{"compound": "Ba3PdMnO6", "space_group": "R-3c", "method": "PBE+U", "magnetic moment per atom [μB/atom]": 0.46}
{"compound": "MoWCO", "space_group": "P3m1", "system": "lattice fixed to that of TaWCO", "method": "PBE", "average nearest-neighbor distance [Å]": 2.042, "⟨d⟩ from the Mo site to its 4 NNs [Å]": 2.111}
{"compound": "Ti3AlC2", "space_group": "P63/mmc", "system": "+3% uniaxial strain along [11-20]", "method": "PBE", "average DOS within approximately ±0.4 eV of the Fermi level [states/eV per atom]": 0.327, "energy relative to the unstrained structure [meV/atom]": 10.89, "axial stress under uniaxial loading (tensile positive) [GPa]": 9.003}
{"compound": "WMo3O12", "space_group": "Pm", "system": "-1.2% biaxial strain in the (001) plane", "method": "rVV10", "calculated band gap [eV]": 1.25}
{"compound": "CdTi4P4S", "space_group": "I4/mmm", "method": "PW91", "average DOS within approximately ±0.2 eV of the Fermi level [states/eV per atom]": 0.760}
{"compound": "HfCo2Si2", "space_group": "I4/mmm", "method": "PBEsol", "average DOS within approximately ±0.2 eV of the Fermi level [states/eV per atom]": 0.505, "isotropically averaged Drude plasma energy [eV]": 4.459, "basal-plane Drude plasma energy ħω_p [eV]": 3.714, "intraband plasma frequency ω_p (E ∥ c) [eV]": 5.662, "bulk resistivity × MFP, directional mean [10⁻¹⁶ Ω m²]": 12.22, "ρ_0λ within the basal plane [10⁻¹⁶ Ω m²]": 16.27}
{"compound": "chalcopyrite silver gallium selenide", "system": "under biaxial strain of -3.6% in the (001) plane, other dimensions fixed", "method": "PBEsol", "remark": "without LO-TO splitting", "top zone-centre optical mode [cm^-1]": 268, "lab value": "unstrained AgGaSe2 (I-42d): highest zone-centre phonon 252.1 cm⁻¹ (polarised infrared spectroscopy)"}
{"compound": "MgY2O4", "space_group": "I4/mmm", "method": "PBEsol", "minimum optical phonon frequency ω_min at the Γ point (imaginary modes negative) [cm^-1]": -109.1}